formula; space group; case; method; result; measured
Ba2ZrTiO6; No. 99; -; PBE; "lattice parameter a 5.797 angstrom; c lattice constant 4.235 angstrom; theoretical density 5.947 g/cc; average distance from each atom to its closest neighbor 2.154 angstrom"; -
ordered NaBr0.75Cl0.25; No. 221; -; PBE; "lattice parameter a 5.965 angstrom; theoretical density 2.872 g/cc; average distance from each atom to its closest neighbor 2.983 angstrom"; -
yavapaiite-type BaGeP2O8; C2/m; -1% uniaxial strain along [100]; PBEsol; "lattice parameter a 7.911 angstrom; b lattice parameter 5.111 angstrom; c lattice constant 7.730 angstrom; theoretical density 4.266 g/cc; average distance from each atom to its closest neighbor 1.666 angstrom; shortest P–neighbor distance in the first coordination shell 1.522 angstrom"; -
Co3Pt3Cu6B5; No. 189; -; PBE; "lattice parameter a 8.338 angstrom; c lattice constant 3.024 angstrom"; -
HfTiSe4; R-3m; at 6 GPa; r2SCAN; "lattice parameter a 4.835 angstrom; c lattice constant 17.32 angstrom; theoretical density 7.701 g/cc; average distance from each atom to its closest neighbor 2.574 angstrom; mean bond length between the Ti site and its 8 nearest neighbours 2.728 angstrom"; -
Pb3P2As4Cl4; No. 156; at 6 GPa; rev-vdW-DF2; "lattice parameter a 6.110 angstrom; c lattice constant 9.058 angstrom; theoretical density 6.380 g/cc; average distance from each atom to its closest neighbor 2.404 angstrom; shortest Cl–neighbor distance in the first coordination shell 2.157 angstrom; maximum first-shell bond length around chlorine 2.594 angstrom"; -
ordered W0.5Mo0.5N; No. 194; -; PBE; "lattice parameter a 2.864 angstrom; c lattice constant 11.48 angstrom; theoretical density 12.54 g/cc; average distance from each atom to its closest neighbor 2.168 angstrom"; -
Ca2TiSnO6; Pmm2; at 4 GPa; PBEsol; "lattice parameter a 3.895 angstrom; b lattice parameter 7.753 angstrom; c lattice constant 4.029 angstrom; theoretical density 4.678 g/cc; average distance from each atom to its closest neighbor 2.006 angstrom; shortest O–neighbor distance in the first coordination shell 1.799 angstrom"; -
TaMoTe4; -; sheet; PBE; "lattice parameter a 3.616 angstrom; b lattice parameter 6.256 angstrom; average distance from each atom to its closest neighbor 2.761 angstrom; thickness between the outermost atoms 3.786 angstrom; shortest Te–neighbor distance in the first coordination shell 2.748 angstrom; maximum first-shell bond length around tellurium 2.819 angstrom"; -
Sr4Co6O13; No. 42; -; PBE+U; "lattice parameter a 13.06 angstrom; b lattice parameter 13.10 angstrom; c lattice constant 9.278 angstrom"; -
LiZnCoF6; P42nm; -; PBE+U; "lattice parameter a 4.675 angstrom; c lattice constant 9.325 angstrom"; -
AuCu3-type ScIn3; Pm-3m; -1% biaxial strain in the (111) plane; r2SCAN; "lattice parameter a 4.480 angstrom; theoretical density 7.194 g/cc; average distance from each atom to its closest neighbor 3.148 angstrom; shortest In–neighbor distance in the first coordination shell 3.148 angstrom; maximum first-shell bond length around indium 3.187 angstrom; perpendicular strain ε_⊥ along the (111) normal 0.821 %"; unstrained ScIn3 (Cu3Au type, Pm-3m): a = 4.477 Å
Pt2Si3; No. 194; -1.5% biaxial strain in the (0001) plane; PBE; "lattice parameter a 3.882 angstrom; c lattice constant 12.21 angstrom; theoretical density 9.884 g/cc; average distance from each atom to its closest neighbor 2.460 angstrom; shortest Pt–neighbor distance in the first coordination shell 2.418 angstrom; maximum first-shell bond length around platinum 2.743 angstrom"; Pt2Si3 (P63/mmc): a = 3.841, c = 11.924 Å (film, X-ray diffraction)
ordered CdSe0.5Te0.5; No. 156; +2.25% biaxial strain in the (0001) plane; PBE; "lattice parameter a 4.619 angstrom; c lattice constant 7.269 angstrom; theoretical density 5.333 g/cc; average distance from each atom to its closest neighbor 2.745 angstrom; shortest Cd–neighbor distance in the first coordination shell 2.686 angstrom; maximum first-shell bond length around cadmium 2.865 angstrom"; -
Ru4IrNi3; No. 42; -; PBEsol; "lattice parameter a 5.264 angstrom; b lattice parameter 8.276 angstrom; c lattice constant 9.148 angstrom; theoretical density 12.88 g/cc; average distance from each atom to its closest neighbor 2.555 angstrom; shortest Ir–neighbor distance in the first coordination shell 2.587 angstrom"; -
Co3NiSi8; No. 47; +3% uniaxial strain along [100]; PBE; "lattice parameter a 3.907 angstrom; b lattice parameter 5.274 angstrom; c lattice constant 7.605 angstrom; theoretical density 4.877 g/cc; average distance from each atom to its closest neighbor 2.313 angstrom; shortest Ni–neighbor distance in the first coordination shell 2.354 angstrom"; -